formula & space group & observed & functional & volume [Å³ per atom] \\
\hline
alpha-ThSi2-type calcium disilicide & - & CaSi2 (P-3m1): volume = 22.25 Å³/atom (diffraction) & r2SCAN & 20.5 \\
ScNi4Al8 & I4/mmm & - & PBE & 14.1 \\
CaNi2Zn3 & P6/mmm & - & r2SCAN & 15.4 \\
Li$_2$RhIr intermetallic & P$\bar{3}$m1 & - & r2SCAN & 13.2 \\
NiOsIr$_2$ intermetallic & I4/mmm & - & r2SCAN & 13.3 \\
Ta5Ga3 & I4/mcm & - & r2SCAN & 16.6 \\
Pt$_{11}$Bi intermetallic & C2/m & - & r2SCAN+rVV10 & 16.1 \\
Mn$_4$Ni$_5$Sb$_4$ (manganese nickel antimonide) & P$\bar{4}$3m & - & r2SCAN & 16.1 \\
Y$_3$AsS$_3$ & R3c & - & r2SCAN & 21.6 \\
CaScGe$_2$ (calcium scandium germanide) & Pmmn & - & PBEsol & 21.0 \\
RbGaO2 & R-3m & - & r2SCAN & 13.1 \\
TlThSbO$_6$ & P312 & - & r2SCAN+rVV10 & 14.3 \\
RbNaThF6 & P-3 & - & r2SCAN & 15.8 \\
Ni$_3$VS$_4$ (nickel vanadium sulfide) & P$\bar{4}$3m & - & PBE & 18.4 \\
ZrCu2As2 & P-3m1 & - & r2SCAN & 17.1 \\
LaInI (lanthanum indium iodide) & R$\bar{3}$m & - & r2SCAN & 38.0 \\
TlRhSe$_2$ (thallium rhodium selenide) & R$\bar{3}$m & - & r2SCAN & 22.8 \\
AgZn$_2$AlSe$_4$ (silver zinc aluminum selenide) & I$\bar{4}$2m & - & r2SCAN+rVV10 & 23.3 \\
ThNiC2 & Amm2 & - & r2SCAN & 13.4 \\
KB$_4$CN$_3$ & Cmcm & - & r2SCAN & 13.5 \\
AcRhGe (actinium rhodium germanide) & Pnma & - & r2SCAN & 22.1 \\
KTh$_2$C$_2$Te$_2$ & C2/m & - & r2SCAN+rVV10 & 26.4 \\
AlZrTe (aluminum zirconium telluride) & I4/mmm & - & r2SCAN+rVV10 & 22.0 \\
Li$_4$Al$_4$Si$_4$H & R3m & - & r2SCAN & 16.1 \\